First-principles data

[vdW-DF-cx] RbAuC2 in No. 123, -1.5% uniaxial strain along [001]: calculated minimum vertical band gap = 1.956 eV
[PET-OMAD-S (machine-learned potential)] AuSn2Sb in No. 166, +3% biaxial strain in the (0001) plane: atomic volume = 25.3 Å^3/atom
[PET-MAD-S 1.6 (machine-learned potential)] Ti2Ru3RhAl2 in I-4m2: elastic constant C44 = 90.36 GPa, Poisson's ratio (Hill) = 0.260, polycrystalline P-wave velocity = 6.311 km s⁻¹, transverse sound velocity v_t of the polycrystalline aggregate = 3.594 km s⁻¹, Debye temperature from elastic constants = 494.9 K
[DFT-PBEsol] ZnPb4Se2Te3 in No. 119 (remark: doubtful: the gap is so narrow that the bands may be inverted): m_e* = 0.60 m_0
[DFT-HSE06] Mg4As2O in I4/mmm: calculated band-gap energy = 1.79 eV
[AM05] SnGeSe3 in No. 148: ΔE_f = -0.20 eV per atom
[PET-OMAD-S (machine-learned potential)] HgZn2CdTe4 in Pm: bulk elastic modulus = 44 GPa
[DFT-HSE06] BeCdZn2S4 in No. 38: calculated minimum vertical band gap = 3.027 eV
[r2SCAN+D3(BJ)] MoSTe in No. 8, -3% uniaxial strain along [010]: E(ε) − E(0) = 10.62 meV/atom, σ_uniaxial (tensile > 0) = -5.335 GPa
[PET-OMat-S (machine-learned potential)] potassium iododichloride (KICl2) in No. 166: atomic volume = 34.9 Å^3/atom [measured: KICl2 (P21/c): volume 33.47 Å³/atom (diffraction)]
[DFT-r2SCAN] Li2TlI3 in No. 115, at 2 GPa: calculated minimum vertical band gap = 3.668 eV
[MACE-MPA-0 (machine-learned potential)] LiZn2GaS4 in No. 121: elastic constant C44 = 41.54 GPa, Poisson's ratio (Hill) = 0.297, polycrystalline P-wave velocity = 5.303 km s⁻¹, transverse sound velocity v_t of the polycrystalline aggregate = 2.852 km s⁻¹, Debye temperature from elastic constants = 347.4 K
[DFT-r2SCAN] Co2VSi3 in No. 115: electronic density of states near the Fermi level (within about 0.2 eV) = 0.442 states/eV per atom
[DFT-r2SCAN] MgGa2Se2Te2 in No. 5: m_h* (harmonic average over directions) = 0.360 m_0
[PET-OMat-S (machine-learned potential)] SnGeSi2O8 in No. 71: bulk elastic modulus = 223 GPa
[CAM-B3LYP] InGeSbS in No. 156, on the lattice of InGeAsS: calculated band-gap energy = 3.19 eV
[DFT-r2SCAN] Ag3NbSe4 in No. 215: m_h* (harmonic average over directions) = 0.658 m_0
[DFT (LDA)] Ta3WN4 in No. 187 (remark: doubtful: it includes the strain energy of another functional's geometry): ΔE_f = -1.31 eV per atom
[DFT-r2SCAN] PtAl3 in No. 164, on the lattice of CuAl3: phonon resistivity ρ_ph perpendicular to c at T = 300 K = 8.092 μΩ-cm, phonon-limited resistivity along the c axis at 300 K = 5.854 μΩ-cm, electron-phonon coupling strength λ = 0.433, electron MFP at 300 K = 13.08 nm
[DFT-PBEsol] Ba3HfSnPbO9 in No. 156: elastic constant C33 = 252.7 GPa, elastic constant C44 = 91.53 GPa, Poisson's ratio (Hill) = 0.253, polycrystalline P-wave velocity = 5.713 km s⁻¹, transverse sound velocity v_t of the polycrystalline aggregate = 3.287 km s⁻¹, Debye temperature from elastic constants = 444.4 K
[DFT-r2SCAN] CsRbNa2Ti2O6 in Amm2, +2.4% uniaxial strain along [100]: maximum first-shell bond length around cesium = 3.727 Å, mean transverse normal strain = -0.551 %
[DFT-r2SCAN] In3Ga5P2As6 in R3m, at 1 GPa: unit-cell parameter a = 4.063 Å, c lattice constant = 80.11 Å, ρ = 5.238 g cm⁻³, average nearest-neighbor distance = 2.460 Å, smallest first-neighbour distance of phosphorus = 2.359 Å, maximum first-shell bond length around phosphorus = 2.543 Å
[DFT-r2SCAN] β-MoSi2 in P6222, +1.2% biaxial strain in the (10-10) plane (remark: without LO-TO splitting): highest phonon wavenumber at q = 0 (without LO–TO splitting) = 404 1/cm [measured: unstrained MoSi2 (I4/mmm): highest zone-centre phonon 440 cm⁻¹ (Raman scattering)]
[DFT (LDA)] BAl4As4Sb in No. 119, +4.5% shear strain between [100] and [001]: E(ε) − E(0) = 7.188 meV/atom, tangential stress = 2.379 GPa
[HSE06+BSE] Ag3SiF7 in Cm: binding energy E_b of the lowest-energy direct exciton = 1.459 eV, energy of the first bright exciton = 2.181 eV
[DFT-r2SCAN] In3GaP3As in No. 160: wavenumber of the lowest-lying optical phonon at the Brillouin zone centre (negative if imaginary) = 41.42 1/cm
[BLYP] wurtzite MgSe in P63mc: wavenumber of the lowest-lying optical phonon at the Brillouin zone centre (negative if imaginary) = 74.42 1/cm
[LAK] barium metatantalate (BaTa2O6) in No. 123 (remark: doubtful: it includes the strain energy of another functional's geometry): ΔE_f = -3.32 eV per atom
[DFT-r2SCAN] Zn2WMoN4 in No. 187: m_e* = 0.50 m_0
[WC] dilithium oxide (Li2O) in No. 62, -0.5% uniaxial strain along [010]: calculated band-gap energy = 5.75 eV [measured: unstrained Li2O (Fm-3m): band gap 8.0 eV]
[DFT (LDA)] Ti2CoPb in No. 216 (remark: without LO-TO splitting): highest phonon wavenumber at q = 0 (without LO–TO splitting) = 249 1/cm
[DFT-HSE06] Ba2Ag2AsP in No. 187 (remark: without LO-TO splitting): highest phonon wavenumber at q = 0 (without LO–TO splitting) = 196 1/cm